First-principles data

compound  symmetry  case  experiment  functional  result
BTe$_{3}$O$_{3}$F$_{15}$  P6$_{3}$/m, #176  -  volume = 15.40 Å³/atom (diffraction)  rVV10  V/N 14 Å³/atom
ZrTiN2  C2  -  -  PBEsol  heat of formation -1.9 eV per atom
MgO (magnesium oxide)  R3m, #160  -  MgO (Fm-3m): refractive index = 1.737 (polycrystal, at 587.6 nm, hot-pressed, Irtran 5)  r²SCAN  strong-absorption edge at α = 10 × 10⁴ cm⁻¹ 4.995 eV; reflectance at 589 nm 6.413 %; real part of the complex refractive index at 589 nm 1.678; optical constant k at λ = 589 nm 0.000; real part of the complex refractive index at 193 nm 1.863; optical constant k at λ = 193 nm 0.307
Al3GaSe6  Cm  +3% biaxial strain in the (001) plane, other dimensions held  -  PET-OMAD-S (machine-learned potential)  E$_{strained}$ − E$_{unstrained}$ 9.127 meV atom⁻¹; direction-averaged in-plane stress σ$_{ip}$ (positive for tension) 1.725 GPa